DFT results

Calculations on Hf2TaPtS8 (P3m1) with vdW-DF2 yield a volume per atom of 23 A^3/atom.

With r²SCAN, we obtain for RbMgIrCl6 (P312) a volume per atom of 28 A^3/atom.

Calculations on Mn3Pt (Pm-3m) with SevenNet-l3i5 (machine-learned potential) (remark: not the ground state) yield a volume per atom of 12 A^3/atom.

Calculations on MgHg4S3Se2 (R3m) with MACE-MPA-0 (machine-learned potential) yield a volume per atom of 28 A^3/atom.

Calculations on KAg3CdC6N6 (P312) (+0.5% biaxial strain in the (0001) plane) with PBEsol yield a volume per atom of 20 A^3/atom.

Calculations on NbFe2Pd8 (C2/m) with PBEsol yield a volume per atom of 14 A^3/atom.

With r²SCAN, we obtain for Fe6GaSn (P-6m2) a volume per atom of 13 A^3/atom.

With vdW-DF2, we obtain for Ba2Ag4CuGe3 (P-4m2) (+1.5% equibiaxial strain in (001)) a volume per atom of 26 A^3/atom.

Calculations on Sr4N2FI (R-3m) with HSE06 yield a volume per atom of 23 A^3/atom.

Calculations on Ir5CoAl4 (P4/mmm) (at 20 GPa) with PBEsol yield a volume per atom of 12 A^3/atom.

Calculations on Ta2WS4Se2 (P3m1) with vdW-DF3-opt2 yield a volume per atom of 20 A^3/atom.

In the lab, K3Bi (P63/mmc) at ambient pressure shows a volume of 45.17 Å³/atom (diffraction). With LDA, we obtain for hexagonal potassium bismuthide (P63/mmc) (4 GPa) a volume per atom of 34 A^3/atom.

With r²SCAN, we obtain for NbZr3SnO10 (R3m) a volume per atom of 11 A^3/atom.

Calculations on NbMo2Si3C6 (P3m1) with r²SCAN yield a volume per atom of 12 A^3/atom.

With r²SCAN, we obtain for Al2B3N3P2 (I-4m2) a volume per atom of 10 A^3/atom.

With SevenNet-0 (machine-learned potential), we obtain for Fe7Cr6 (R-3m) a volume per atom of 11 A^3/atom.